According to HISS+SOC, Ta2ReS5Se [Cm] has a density of states N(E) averaged over approximately EF ± 0.2 eV of 0.283 states/eV per atom. According to HISS, a (110)-oriented film of ZrTiCu (thickness ≈ 9 Å, Au substituted for the outermost Cu) has a density of states N(E) averaged over approximately EF ± 0.2 eV of 0.464 states/eV per atom, a spin polarisation of the electronic states near the Fermi level of 12.51 % and a maximum site-projected spin moment of 1.346 μB. According to LDA, a Ta3Ni2(110) slab [I4/mmm] (4.5 Å slab) has a density of states N(E) averaged over approximately EF ± 0.2 eV of 1.232 states/eV per atom. According to r2SCAN, a Zr4Mn(110) slab [I4/m] (11.0 Å slab) has a density of states N(E) averaged over approximately EF ± 0.2 eV of 1.103 states/eV per atom. According to AM05, a D022-TiNi3(100) slab (7.1 Å slab) has a density of states N(E) averaged over approximately EF ± 0.2 eV of 0.929 states/eV per atom. According to GAM, the (010) surface of HfFeB4 [Cmmm] (9.0 Å film) has a density of states N(E) averaged over approximately EF ± 0.2 eV of 0.377 states/eV per atom. At the HSE06 level, Ga2SnBi2 [I4/mmm] shows a density of states N(E) averaged over approximately EF ± 0.2 eV of 0.387 states/eV per atom. At the PBEsol level, a (001) film of Au3Ag4 (about 12 Å thick, with Cd for the outermost Ag) shows a density of states N(E) averaged over approximately EF ± 0.2 eV of 0.291 states/eV per atom. At the r2SCAN level, the (10-10) surface of Y2ScGa6 [P6/mmm] (19.0 Å film) shows a density of states N(E) averaged over approximately EF ± 0.2 eV of 0.464 states/eV per atom. According to HSE06, an Y3C2(11-20) slab [P-3m1] (5.4 Å slab) has a density of states N(E) averaged over approximately EF ± 0.2 eV of 0.590 states/eV per atom. According to r2SCAN, the (010) surface of Y3CoTe [P21/m] (7.8 Å film) has a density of states N(E) averaged over approximately EF ± 0.2 eV of 0.743 states/eV per atom. According to r2SCAN, a TaWN(100) slab [P4/nmm] (7.7 Å slab) (remark: doubtful) has a density of states N(E) averaged over approximately EF ± 0.2 eV of 0.563 states/eV per atom. At the PBEsol level, a Ta4Pt5Zn(101) slab [P4/mmm] (5.6 Å slab) (remark: doubtful) shows a density of states N(E) averaged over approximately EF ± 0.2 eV of 0.789 states/eV per atom. According to OFR2, a ZrCuSn(010) slab [Pnma] (8.6 Å slab) has a density of states N(E) averaged over approximately EF ± 0.2 eV of 0.659 states/eV per atom. At the r2SCAN level, a Ba2SrPd(010) slab [Immm] (12.1 Å slab) shows a density of states N(E) averaged over approximately EF ± 0.2 eV of 0.915 states/eV per atom. At the HSE06 level, a (100)-oriented film of CaZn2AlSi (~12 Å thick ({100} of the parent tetragonal lattice)) shows a density of states N(E) averaged over approximately EF ± 0.2 eV of 0.295 states/eV per atom. At the optB86b-vdW level, an InTeS2(10-10) slab [R-3m] (6.5 Å slab) (remark: doubtful) shows a density of states N(E) averaged over approximately EF ± 0.2 eV of 0.286 states/eV per atom. According to PBEsol, AgZn4 [I4/m] has a density of states N(E) averaged over approximately EF ± 0.2 eV of 0.281 states/eV per atom. According to TASK, U2PN2 [P-3m1] has a density of states N(E) averaged over approximately EF ± 0.2 eV of 1.113 states/eV per atom, a spin polarisation of the electronic states near the Fermi level of 99.99 % and a maximum site-projected spin moment of 1.580 μB. Experiment gives it an ordered moment of 1.7 μB (for U, 4 K, neutron diffraction). At the PBEsol level, a BaAg5Ga2(010) slab [Immm] (11.3 Å slab) (remark: doubtful) shows a density of states N(E) averaged over approximately EF ± 0.2 eV of 0.526 states/eV per atom. According to PBEsol, an IrAl2(001) slab [Cmcm] (23.1 Å slab) has a density of states N(E) averaged over approximately EF ± 0.2 eV of 0.274 states/eV per atom. At the HSE06 level, Ba3Zn2Ge4 [C2/m] shows a density of states N(E) averaged over approximately EF ± 0.2 eV of 0.176 states/eV per atom. At the r2SCAN level, the (111) surface of Rh3Sn [Pm-3m] (9.0 Å film) shows a density of states N(E) averaged over approximately EF ± 0.2 eV of 0.961 states/eV per atom. According to r2SCAN-L, a NbNiAl2(110) slab [P4/mmm] (10.1 Å slab) has a density of states N(E) averaged over approximately EF ± 0.2 eV of 0.461 states/eV per atom.